Simulation summary

formula, space group, case, experiment, functional, result
TiZn, Fd-3m, -, -, DFT-r2SCAN, largest atomic moment 0.82 μB; magnetisation 0.41 T; size of the spin polarisation at Fermi level 7 %; lead of parallel spins over the best other order 22 meV per magnetic atom
As1 Rh3 Y1, "I4mm, tetragonal", -, -, DFT-r2SCAN, magnetic moment 0.00 μB per atom
LaMnSi, P4/nmm, (001) surface, -, DFT-r2SCAN, surface energy 0.62 J/m²
As1 In1 Te3, "R3m, rhombohedral", -, -, vdW-DF-cx, formation energy -0.12 eV per atom
HfNb3Al2C2, P63/mmc, -, -, DFT-r2SCAN, volume 15.0 Å³ per atom
Ni1 Sc1, "Pm-3m, cubic", "(110) face, NM calculation", -, DFT-r2SCAN, work function 3.58 eV
TiP-type ZrAs, -, -, volume = 20.16 Å³/atom (diffraction), DFT-r2SCAN, volume 20.5 Å³ per atom
Cu3 Nb1 S2 Te2, "Cmm2, orthorhombic", (110) face, -, DFT-r2SCAN, ionization energy 4.65 eV